Within DD-RSH-CAM, Ag2Au2SeS (Pm) is found to have a theoretical band gap E_g of 2.15 eV.

Within OFR2, 1T-palladium diselenide is found to have a volume of 19.6 A^3/atom. Experimentally, PdSe2 (Pbca) has a volume of 21.20 Å³/atom (diffraction).

Within PET-MAD-S 1.6+D3(BJ) (machine-learned potential), the sodium iridium sulfide NaIrS₂ (R-3m, #166) is found to have a softest optical mode frequency at q = 0 (negative if unstable) of 141.6 cm^-1.

Within PET-OMAD-S (machine-learned potential), MgRhAgGa (F-43m) is found to have a softest optical mode frequency at q = 0 (negative if unstable) of 114.8 cm^-1.

Sc₆IrRuPt₄ intermetallic (C2/m, #12) was studied in HSE, where its formation energy per atom equals -1.25 eV per atom.

Within HSE, CdZn₅S₄Se₂ (P3m1, #156) (P = 1 GPa) is found to have a theoretical minimum vertical band gap of 2.549 eV.

Ba₆S₅Te (C2/m, #12) was studied in rev-vdW-DF2, where its volume equals 35.0 A^3/atom.

Within PET-OMat-S (machine-learned potential), GeSiC (P3m1, #156) (P = 3 GPa) is found to have a softest optical mode frequency at q = 0 (negative if unstable) of 98.92 cm^-1.

Ta₂SiGe₃ (C2, #5) was studied in SCAN, where its average DOS within approximately ±0.2 eV of the Fermi level equals 0.289 states/eV per atom.

Within rVV10, Te₄O₄Se₃S (Cm, #8) is found to have a formation energy per atom of -0.49 eV per atom.

InGaB₂As₃Sb (Cm, #8) was studied in GGA-PBEsol, where its softest optical mode frequency at q = 0 (negative if unstable) equals 28.50 cm^-1.

Zr2N (Pnnm) was studied in HSE, where its average DOS within approximately ±0.2 eV of the Fermi level equals 0.350 states/eV per atom.

Al4LaY (F-43m) was studied in HSE (remark: without LO-TO splitting), where its maximum zone-center phonon frequency (no LO-TO splitting) equals 353 cm^-1.

Within HSE, K₂CuF₂Br₂ (C2/m, #12) is found to have a volume of 23.2 A^3/atom.

B₂Al₃P₃Sb₂ (R3m, #160) was studied in DFT-LDA, where its average DOS within approximately ±0.2 eV of the Fermi level equals 0.124 states/eV per atom.

In₄GaP₄Sb (Imm2, #44) (P = 1.5 GPa) was studied in r2SCAN+SOC, where its volume equals 25.7 A^3/atom.

Within GGA-PBEsol, InAl₃Sb₃As (P3m1, #156) is found to have a formation energy per atom of -0.13 eV per atom.

Within HSE12s, Ti₂Nb₂SeS (Imma, #74) (shear strain of +3.38% between the [010] and [001] directions) is found to have an average DOS within approximately ±0.4 eV of the Fermi level of 0.465 states/eV per atom.

Within r2SCAN+rVV10, AlSiTe₃ (P-31m, #162) is found to have a volume of 29.2 A^3/atom.

Within HISS, PdPtAu2Cu2In2 (C222) is found to have a volume of 16.0 A^3/atom.

Within r²SCAN, stannite CZGeSe (remark: doubtful: the gap is so narrow that the bands may be crossed or inverted) is found to have a theoretical band gap E_g of 0.09 eV. In the lab, Cu2ZnGeSe4 (tetragonal) shows a band gap of 1.63 eV.

Al₂Sn₂Se₃S (Fmm2, #42) (uniaxial strain ε = -1.5% along [010]) was studied in HSE, where its volume equals 25.8 A^3/atom.

LuB2C2 (P4/mbm) was studied in MS-B86bl, where its average DOS within approximately ±0.2 eV of the Fermi level equals 0.160 states/eV per atom.

Within WC, Sc₄AsP₂Te (Cmmm, #65) is found to have a theoretical band gap E_g of 0.00 eV.